Calculated properties

WS2 in P63/mmc
functional: DFT (LDA)
V/N: 17 Å³/atom
measured: volume = 17.68 Å³/atom (diffraction)

TiTaVSi6 in P2, biaxially strained by -1% in the (100) plane
functional: DFT (PBEsol)
V/N: 13 Å³/atom

SnGe2Si5 in R3m
functional: DFT (LDA)
V/N: 22 Å³/atom

ZnSCl in P21/m
functional: DFT (LDA)
V/N: 18 Å³/atom